Within r2SCAN, hexagonal InGaO₃ (#194) is found to have a mean sound velocity (Debye average) of 3.93 km/s, a highest acoustic velocity v_max over all propagation directions of 6.92 km/s, a minimum sound velocity over all directions of 3.19 km/s, a longitudinal acoustic impedance of the polycrystalline aggregate of 45.5 MRayl and a minimum lattice thermal conductivity at 300 K (Cahill model) of 1.23 W/mK.

ordered MgSe₀.₇₅S₀.₂₅ (#160) was studied in r2SCAN, where its volumetric mass density equals 3.00 g/cm3, its E_compound − E_competing phases equals 19 meV atom⁻¹ and its cohesive energy equals 3.68 eV atom⁻¹.

MgNi₄O₈ (#166) was studied in r2SCAN+U, where its spin-spiral energy gain over the lowest collinear state equals 0.4 meV per magnetic atom.

Within HSE06, SrSn₃S₄ (#6) is found to have a calculated Eg^dir of 1.16 eV, a calculated fundamental gap including spin–orbit effects of 1.09 eV, a volumetric mass density of 4.67 g/cm3 and an E_compound − E_competing phases of 37 meV atom⁻¹.

Cu₂BeSnTe₄ (#82) was studied in r2SCAN+rVV10, where its atomic volume equals 27 A^3/atom.

RhSbS (#198) was studied in HSE06, where its calculated bandgap energy equals 1.5 eV.

Cs2GeSe3 (C2/m) (bands: hse06, direction: fastest, kelvin: 300, field: 20, length: 50, alpha: 0.52) was studied in ensemble Monte Carlo (on r2SCAN's valleys corrected by HSE06, with an input set by hand) (remark: with an input chosen by hand, still rising where the simulation ends), where its electron peak velocity v_peak equals 0.33 10⁷ cm/s.

In₅SnSb₃Te (#1) was studied in Boltzmann equation in r2SCAN, where its relative coherence contribution to the lattice thermal conductivity at 300 K (BTE, r2SCAN) equals 2.00 % and its mean phonon Γ/ω at 300 K (r2SCAN BTE) equals 1.30 %.

Within r2SCAN, LiNb₂O₅(011) surface (#63) is found to have a surface energy γ of 1.0 J/m^2.

CuBe₂GaTe₄ (#82) (temperature: 300) was studied in r2SCAN+rVV10, where its κph ∥ c (300 K, BTE, r2SCAN) equals 17.61 W/mK.

Within TASK, Mg2In2S5 (P-3m1) is found to have a calculated Eg^dir − Eg (TASK) of 0.00 eV.

MgTeO₄ (#14) was studied in MPB, on r2SCAN with the gap of HSE06, where its minimum wavelength for anomalous GVD in a waveguide equals 618 nm.

Within Meep, on r2SCAN with the gap of HSE06, corundum-type Mg₄Ta₂O₉ (#165) is found to have an efficiency η of a metalens zone (λ = 633 nm) of 21.1 %.

Experiment gives Na2WO4 (Fd-3m) a refractive index of 1.679 (powder, at 589 nm, grain immersion). Na₂WO₄ (sodium tungstate) (#227) was studied in r2SCAN, on the structure from r2SCANh, of the electrons alone, at long wavelengths, where its r2SCAN refractive index equals 1.652 and its r2SCAN birefringence equals 0.000.

Bi₂MoO₆ (#29) (wavelength: 1550) was studied in crystal optics for second-harmonic generation (r2SCAN's bands, shifted to HSE06's gap), where its SHG walk-off angle (best PM direction, 1550 nm fundamental) equals 1.7 degrees, its optical anisotropy Δn (1550 nm) equals 0.080 and its shortest phase-matched second-harmonic wavelength equals 535 nm.

Mg₂Ti₃O₈ (#186) (gap: HSE06, wavelength: 589, thickness: 500) was studied in r2SCAN with independent particles and HSE06's gap, at 589 nm, where its refractive index n at 589 nm (below the direct band gap) equals 2.16 and its Δn at 589 nm (for hν < direct Eg) equals 0.256.

KAg₃In₂ (#63) was studied in PBEsol, where its 300 K nanowire resistivity for a square cross section 8 nm on a side equals 36.0 micro-ohm cm.

Within r2SCAN, CaBe₂N₂ (#140) is found to have a BTE-calculated LTC along the a axis at 300 K using r2SCAN of 19.32 W/mK, a κ_lat,b (300 K, BTE, r2SCAN) of 19.32 W/mK, a κph ∥ c (300 K, BTE, r2SCAN) of 7.93 W/mK, a mean free path above which phonons carry half of the heat at 300 K (Boltzmann transport, r²SCAN) of 11.9 nm, an isotropic average of the lattice thermal conductivity tensor at 300 K without isotopic disorder (phonon Boltzmann equation, r2SCAN meta-GGA) of 15.77 W/mK and a four-phonon scattering fraction for heat-carrying modes at 300 K from the Boltzmann transport equation with r2SCAN of 15.5 %.

Within r2SCAN, MgNi3Si2 (Imm2) is found to have a modulus of rigidity (G) of 70 GPa and a Young's modulus E of 183 GPa.

Ni₂Mn₃O₈ (#12) was studied in r2SCAN+U+rVV10, where its bulk modulus K equals 161 GPa.

Y4SiS3 (I4/mmm) was studied in r2SCAN, from the Fermi surface, where its mean free-carrier plasma frequency ωpl equals 4.47 eV.

Within Boltzmann equation in PET-OMAD, on a structure that the potential relaxed and DFT didn't, Sn₅Se₇ (#11) (temperature: 300) is found to have a ratio of coherences' conductivity κC to total lattice thermal conductivity at 300 K (Boltzmann equation, machine-learned force field) of 19.23 %, a MLIP-BTE ratio of four-phonon to total scattering for heat-conducting modes at T = 300 K of 7.9 %, a cutoff MFP giving half of the total lattice thermal conductivity at 300 K by the BTE with a machine-learned force field of 12.0 nm, a phonon thermal conductivity along a at 300 K from the BTE with MLIP force constants of 0.54 W/mK, a phononic thermal conductivity κph parallel to the crystallographic b axis at 300 K from the BTE with a machine learning potential (MLP) of 1.53 W/mK and a c-axis phonon thermal conductivity κph at T = 300 K (Boltzmann transport equation, MLFF) of 0.65 W/mK.

As measured, SrSnO3 (Pnma) has a volume of 13.13 Å³/atom (diffraction). cubic perovskite strontium stannate was studied in r2SCAN, where its atomic volume equals 13 A^3/atom.

spinel Y2CdS4 (Fd-3m) was studied in Meep, on r2SCAN with the gap of HSE06, where its efficiency η of a metalens zone (λ = 532 nm) equals 51.3 %.